Calculated properties

## HfZr2TiN4 [No. 119]
DFT (PBEsol) results
average volume per atom: 11.2 Å3/atom

## rock-salt NbC, (111) biaxial strain, ε = +1.6%
PET-OMat-S (machine-learned potential) results
average volume per atom: 11.6 Å3/atom
observed: unstrained NbC (Fm-3m): volume 11.16 Å³/atom (diffraction)

## cubic BAs [No. 216], (001) biaxial strain, ε = +1.2%
DFT (PBEsol) results
average volume per atom: 13.9 Å3/atom
observed: unstrained BAs (F-43m): volume 13.63 Å³/atom (diffraction)

## B2 RuGa [No. 221], (110) biaxial strain, ε = -1%
DFT (PBEsol) results
average volume per atom: 13.2 Å3/atom
observed: unstrained RuGa (Pm-3m): volume 13.64 Å³/atom (diffraction)

## cubic Mg2Sn
PET-OMat-S (machine-learned potential) results
average volume per atom: 26.3 Å3/atom
observed: volume 25.73 Å³/atom (diffraction)

## rock-salt NaBr [No. 225], -2% [001] uniaxial strain
DFT (r2SCAN) results
average volume per atom: 25.7 Å3/atom
observed: unstrained NaBr (Fm-3m): volume 26.64 Å³/atom (diffraction)

## antifluorite Na2Te, +0.8% [110] uniaxial strain
rev-vdW-DF2 results
average volume per atom: 32.0 Å3/atom
observed: unstrained Na2Te (Fm-3m): volume 32.42 Å³/atom (diffraction)

## perovskite KTaO3, (001) biaxial strain, ε = -1.2%
PET-OMAD-S (machine-learned potential) results
average volume per atom: 12.4 Å3/atom
observed: unstrained KTaO3 (Pm-3m): volume 12.69 Å³/atom (298 K, diffraction)

## NaH [Fm-3m]
DFT (r2SCAN) results
average volume per atom: 13.8 Å3/atom
observed: volume 14.53 Å³/atom (diffraction)

## zinc-blende ZnS [No. 216]
RPBE results
average volume per atom: 21.0 Å3/atom
observed: volume 20.51 Å³/atom (diffraction)

## B1 CsF
PBE+D3(BJ) results
average volume per atom: 28.2 Å3/atom
observed: volume 27.11 Å³/atom (diffraction)

## MgAuSn [P63mc]
DFT (PBEsol) results
average volume per atom: 21.9 Å3/atom
observed: MgAuSn (F-43m): volume 21.95 Å³/atom (diffraction)

## ordered YCd0.25Hg0.75 [No. 229]
DFT (PBEsol) results
average volume per atom: 24.7 Å3/atom

## KF [Fm-3m], at 5 GPa
AM05 results
average volume per atom: 17.1 Å3/atom
observed: KF (Fm-3m) at ambient pressure: volume 19.11 Å³/atom (diffraction)

## B2PSb [No. 160], -3% [0001] uniaxial strain
PBE+D3 results
average volume per atom: 14.4 Å3/atom

## CuRu3Al2 [P-3m1]
DFT (r2SCAN) results
average volume per atom: 13.1 Å3/atom

## GaF3 [No. 167]
DFT (PBEsol) results
average volume per atom: 11.7 Å3/atom
observed: volume 11.77 Å³/atom (293 K, diffraction)

## CdSi2 [P-3m1]
DFT (r2SCAN) results
average volume per atom: 19.9 Å3/atom

## HfSiS [No. 129]
DFT (PBEsol) results
average volume per atom: 16.2 Å3/atom
observed: volume 16.52 Å³/atom (diffraction)

## Heusler LiPd2Ge [No. 225]
DFT (PBEsol) results
average volume per atom: 13.4 Å3/atom

## CuInO2 [I-42d]
PET-OMAD-S (machine-learned potential) results
average volume per atom: 13.6 Å3/atom
observed: CuInO2 (R-3m): volume 13.60 Å³/atom (diffraction)

## O3-NaRhO2, (11-20) biaxial strain, ε = +3%
PET-OMat-S (machine-learned potential) results
average volume per atom: 11.6 Å3/atom
observed: unstrained NaRhO2 (R-3m): volume 10.75 Å³/atom (diffraction)

## ordered Sc0.5In0.5N [No. 115], +1.2% [001] uniaxial strain
DFT (PBE) results
average volume per atom: 15.4 Å3/atom

## cubic GaSb, (001) biaxial strain, ε = +1%
PBE+SOC results
average volume per atom: 30.4 Å3/atom